| compound | symmetry | method | result | measured |
|---|---|---|---|---|
| Au3 La3 Sb4 | I-43d, no. 220 | G0W0 with spin-orbit coupling | computed band gap 0.8 eV | band gap 0.15 eV (polycrystal, optical reflectivity) |
| Pb3 Pd1 | Cmce, no. 64 | DFT-r2SCAN | density 11.54 g/cm³; energy above competing phases -1 meV/atom; cohesive energy 3.31 eV/atom; states at Fermi level 0.43 per eV per atom | - |
| Pt2CrO6 | P21/c | r²SCAN+U | computed band gap 0.0 eV | - |
| Na2NiAlF7 weberite | - | r²SCAN+U | largest atomic moment 1.75 μB; magnetisation 0.00 T; lead of parallel spins over the best other order -4 meV per magnetic atom | saturation moment per atom 0.00755 μB (spontaneous moment, extrapolated to 0 K, magnetisation); Na2NiAlF7 (phase not stated): ordered moment 1.1 μB (for Ni, 4.2 K, neutron diffraction) |
| Co1 O5 Si2 | Pc, no. 7 | r²SCAN+U | density 2.99 g/cm³; energy above competing phases 17 meV/atom | - |
| Ce1 Ir4 La1 | F-43m, no. 216 | DFT-r2SCAN | formation energy -0.8 eV per atom | - |
| Na4SiO4 | C2/c | DFT-r2SCAN | magnetic moment 0.0 μB per atom | - |
| As2 F10 Mn3 Sr5 | Cm, no. 8 | r²SCAN+U | density 4.48 g/cm³ | - |